Computed values

tetragonal CuSnSb2 in I-42d (under 3 GPa) was studied in r2SCAN, where its cell parameter a equals 6.091 Å, its lattice parameter c equals 12.12 Å, its theoretical density equals 6.289 g/cm3, its average nearest-neighbor distance equals 2.562 Å, its smallest first-neighbour distance of antimony equals 2.481 Å and its longest Sb bond length in the first coordination shell equals 2.481 Å.

monoclinic Ni4Au2CuAgPb8 in C2/m (under 3 GPa) was studied in r2SCAN, where its cell parameter a equals 10.57 Å, its unit-cell parameter b equals 8.496 Å, its lattice parameter c equals 9.010 Å, its theoretical density equals 12.44 g/cm3, its average nearest-neighbor distance equals 2.643 Å and its smallest first-neighbour distance of lead equals 2.620 Å.

Within r2SCAN, monoclinic ordered Sn0.5Ge0.1875Si0.3125 in Pm is found to have a cell parameter a of 8.587 Å, a unit-cell parameter b of 4.240 Å, a lattice parameter c of 12.82 Å, a theoretical density of 4.936 g/cm3, an average nearest-neighbor distance of 2.545 Å and a conventional unit cell angle β of 109.4 °.

Within r2SCAN, monoclinic ZrTa3C4 in C2/m (-0.8% axial strain in the [100] direction) is found to have a cell parameter a of 10.53 Å, a unit-cell parameter b of 3.202 Å, a lattice parameter c of 5.548 Å, a theoretical density of 12.30 g/cm3, an average nearest-neighbor distance of 2.232 Å and a smallest first-neighbour distance of zirconium of 2.303 Å.

hexagonal Hf6SnBi2 in P-62m (+1.5% axial strain in the [0001] direction) was studied in r2SCAN, where its cell parameter a equals 7.620 Å, its lattice parameter c equals 4.105 Å, its theoretical density equals 12.93 g/cm3, its average nearest-neighbor distance equals 2.903 Å, its smallest first-neighbour distance of bismuth equals 2.921 Å and its longest Bi bond length in the first coordination shell equals 3.105 Å.

monoclinic Ta2ReS6 in Cm was studied in r²SCAN+D3(BJ), where its cell parameter a equals 5.619 Å, its unit-cell parameter b equals 9.731 Å, its lattice parameter c equals 6.367 Å, its theoretical density equals 7.385 g/cm3, its average nearest-neighbor distance equals 2.407 Å and its conventional unit cell angle β equals 106.9 °.

Within HSE06, K2TeBr4I2 in C2/m (-1% biaxial strain in the (010) plane) is found to have a cell parameter a of 13.53 Å, a unit-cell parameter b of 7.845 Å, a lattice parameter c of 7.952 Å, a theoretical density of 3.696 g/cm3, an average nearest-neighbor distance of 2.918 Å and a smallest first-neighbour distance of tellurium of 2.707 Å.

Within PBEsol, tetragonal CrFe2Ni5 in I4/mmm (under biaxial strain of -1% in the (001) plane) (remark: doubtful) is found to have a cell parameter a of 4.876 Å, a lattice parameter c of 7.158 Å, a theoretical density of 8.922 g/cm3, an average nearest-neighbor distance of 2.438 Å, a smallest first-neighbour distance of iron of 2.438 Å and a longest Fe bond length in the first coordination shell of 2.485 Å.

D03 Fe3Ge (ferromagnetic) was studied in PBEsol, where its cell parameter a equals 5.656 Å, its theoretical density equals 8.815 g/cm3 and its average nearest-neighbor distance equals 2.449 Å. Experimentally, Fe3Ge (Fm-3m) has a = 5.77 Å (nanostructure, HAADF-STEM).

Sc4P3S in Cmmm was studied in r2SCAN, where its cell parameter a equals 7.490 Å, its unit-cell parameter b equals 10.58 Å, its lattice parameter c equals 3.739 Å, its theoretical density equals 3.416 g/cm3 and its average nearest-neighbor distance equals 2.632 Å.

CoWO3F2 in Cmcm was studied in PBE+U, where its cell parameter a equals 3.736 Å, its unit-cell parameter b equals 10.19 Å and its lattice parameter c equals 9.817 Å.

Within r2SCAN, tetragonal Ag3Zn2F7 in I4/mmm (under 16 GPa) is found to have a cell parameter a of 3.818 Å, a lattice parameter c of 19.10 Å, a theoretical density of 7.004 g/cm3, an average nearest-neighbor distance of 2.024 Å, a smallest first-neighbour distance of silver of 2.163 Å and a longest Ag bond length in the first coordination shell of 2.700 Å.

Within r2SCAN, tetragonal Zr5Te4 in I4/m (under biaxial strain of -1.5% in the (001) plane) is found to have a cell parameter a of 10.70 Å, a lattice parameter c of 3.926 Å, a theoretical density of 7.146 g/cm3, an average nearest-neighbor distance of 2.937 Å, a smallest first-neighbour distance of zirconium of 2.921 Å and a longest Zr bond length in the first coordination shell of 3.158 Å. In the lab, unstrained Zr5Te4 (I4/m) shows a = 10.766, c = 3.842 Å (293 K, diffraction).

tetragonal Sr2CaPBi in P4/mmm was studied in r2SCAN, where its cell parameter a equals 5.761 Å, its lattice parameter c equals 5.429 Å, its theoretical density equals 4.196 g/cm3 and its average nearest-neighbor distance equals 3.029 Å.

Within r2SCAN, tetragonal ordered GeS0.4Se0.2Te0.4 in I4mm is found to have a cell parameter a of 4.049 Å, a lattice parameter c of 29.30 Å, a theoretical density of 5.264 g/cm3 and an average nearest-neighbor distance of 2.571 Å.

trigonal ordered Hg0.5Zn0.5Te in P3m1 was studied in HSE06, where its cell parameter a equals 4.483 Å, its lattice parameter c equals 14.78 Å, its theoretical density equals 6.730 g/cm3 and its average nearest-neighbor distance equals 2.726 Å.

Pd2CoSn4 in C2/m (+1.5% biaxial strain in the (001) plane) was studied in r2SCAN, where its cell parameter a equals 13.37 Å, its unit-cell parameter b equals 3.735 Å, its lattice parameter c equals 6.432 Å, its theoretical density equals 8.743 g/cm3, its average nearest-neighbor distance equals 2.606 Å and its smallest first-neighbour distance of palladium equals 2.710 Å.

Within r2SCAN, CaGe2P2 in R-3m (+0.8% biaxial strain in the (0001) plane) is found to have a cell parameter a of 3.851 Å, a lattice parameter c of 24.44 Å, a theoretical density of 3.925 g/cm3, an average nearest-neighbor distance of 2.591 Å, a smallest first-neighbour distance of calcium of 2.916 Å and a longest Ca bond length in the first coordination shell of 2.916 Å.

Within r2SCAN, monoclinic ordered Sn0.0625Ge0.75Si0.1875 in Pm is found to have a cell parameter a of 6.962 Å, a unit-cell parameter b of 4.017 Å, a lattice parameter c of 13.33 Å, a theoretical density of 4.861 g/cm3, an average nearest-neighbor distance of 2.435 Å and a conventional unit cell angle β of 100.0 °.

trigonal Pb2CdBeSe4 in P3m1 was studied in HSE06, where its cell parameter a equals 4.133 Å, its lattice parameter c equals 16.16 Å, its theoretical density equals 5.916 g/cm3 and its average nearest-neighbor distance equals 2.608 Å.

Within r2SCAN, orthorhombic HfNb2Pd15Si3 in Cmmm (+1.6% axial strain in the [010] direction) is found to have a cell parameter a of 5.572 Å, a unit-cell parameter b of 17.08 Å, a lattice parameter c of 6.819 Å, a theoretical density of 10.47 g/cm3, an average nearest-neighbor distance of 2.549 Å and a smallest first-neighbour distance of silicon of 2.452 Å.

monoclinic NbCl4 in C2/m was studied in r²SCAN+rVV10, where its cell parameter a equals 11.67 Å, its unit-cell parameter b equals 6.792 Å, its lattice parameter c equals 8.142 Å, its theoretical density equals 3.243 g/cm3, its average nearest-neighbor distance equals 2.375 Å and its conventional unit cell angle β equals 131.9 °. Measurements on it find b = 6.838 Å (powder X-ray diffraction, on the paper's own axes) and a density of 3.2 g/cm³ (monoclinic, 298 K).

Sr2PdO3 in Immm was studied in r2SCAN, where its cell parameter a equals 3.540 Å, its unit-cell parameter b equals 4.005 Å, its lattice parameter c equals 12.82 Å, its theoretical density equals 6.022 g/cm3 and its average nearest-neighbor distance equals 2.176 Å. Experiment gives Sr2PdO3 (Immm) a = 3.531 Å (295 K, powder X-ray diffraction, on the paper's own axes) and a density of 6.06 g/cm³ (X-ray density, X-ray powder diffraction).

Within r2SCAN, tetragonal TiAu4 in I4/m is found to have a cell parameter a of 6.533 Å, a lattice parameter c of 3.972 Å, a theoretical density of 16.37 g/cm3, an average nearest-neighbor distance of 2.807 Å, a smallest first-neighbour distance of titanium of 2.844 Å and a longest Ti bond length in the first coordination shell of 2.911 Å. As measured, it has a = 6.485 Å (NiMo4 type).

Within HSE06, wolframite-type ScTaO4 in P2/c is found to have a cell parameter a of 4.808 Å, a unit-cell parameter b of 5.693 Å, a lattice parameter c of 5.116 Å, a theoretical density of 6.877 g/cm3 and an average nearest-neighbor distance of 1.953 Å.

Within r2SCAN, rammelsbergite (NiAs2) in Pnnm is found to have a cell parameter a of 4.754 Å, a unit-cell parameter b of 5.770 Å, a lattice parameter c of 3.553 Å, a theoretical density of 7.106 g/cm3, an average nearest-neighbor distance of 2.346 Å and a smallest first-neighbour distance of nickel of 2.346 Å. In experiments on it, a = 4.79 Å (oP6, on the paper's own axes) and the density is 7.091 g/cm³ (rammelsbergite, X-ray density).

orthorhombic Mn3NP in Cmcm (spin polarisation off) was studied in r2SCAN, where its cell parameter a equals 2.939 Å, its lattice parameter c equals 6.870 Å, its theoretical density equals 7.111 g/cm3 and its average nearest-neighbor distance equals 1.961 Å.

tetragonal Cs2InF5 in P4/mmm (under biaxial strain of +1.5% in the (001) plane) was studied in HSE06, where its cell parameter a equals 6.866 Å, its lattice parameter c equals 4.248 Å, its theoretical density equals 3.944 g/cm3, its average nearest-neighbor distance equals 2.366 Å, its smallest first-neighbour distance of cesium equals 3.246 Å and its longest Cs bond length in the first coordination shell equals 3.433 Å.

Within PBEsol, orthorhombic Mn4FeNi3 in Pmmm (+2% axial strain in the [010] direction) is found to have a cell parameter a of 2.859 Å, a unit-cell parameter b of 4.065 Å, a lattice parameter c of 8.011 Å, a theoretical density of 8.055 g/cm3, an average nearest-neighbor distance of 2.450 Å and a smallest first-neighbour distance of nickel of 2.460 Å.

Within HSE06, chalcopyrite MgGeP2 (under 1.5 GPa) is found to have a cell parameter a of 5.723 Å, a lattice parameter c of 10.51 Å, a theoretical density of 3.065 g/cm3, an average nearest-neighbor distance of 2.366 Å, a smallest first-neighbour distance of phosphorus of 2.315 Å and a longest P bond length in the first coordination shell of 2.518 Å. Measurements on MgGeP2 (sphalerite, F-43m) at ambient pressure find a density of 2.92 g/cm³ (298 K, X-ray).

Within PBEsol, Mg12Ag2AlGa in Cmmm (+0.5% biaxial strain in the (001) plane) is found to have a cell parameter a of 6.453 Å, a unit-cell parameter b of 15.99 Å, a lattice parameter c of 6.360 Å, a theoretical density of 3.056 g/cm3, an average nearest-neighbor distance of 2.942 Å and a smallest first-neighbour distance of aluminum of 2.896 Å.

Within r2SCAN, hexagonal TiNi3Ge2 in P63/mmc (-2.4% axial strain in the [0001] direction) is found to have a cell parameter a of 4.028 Å, a lattice parameter c of 10.60 Å, a theoretical density of 8.232 g/cm3, an average nearest-neighbor distance of 2.431 Å, a smallest first-neighbour distance of titanium of 2.650 Å and a longest Ti bond length in the first coordination shell of 2.799 Å.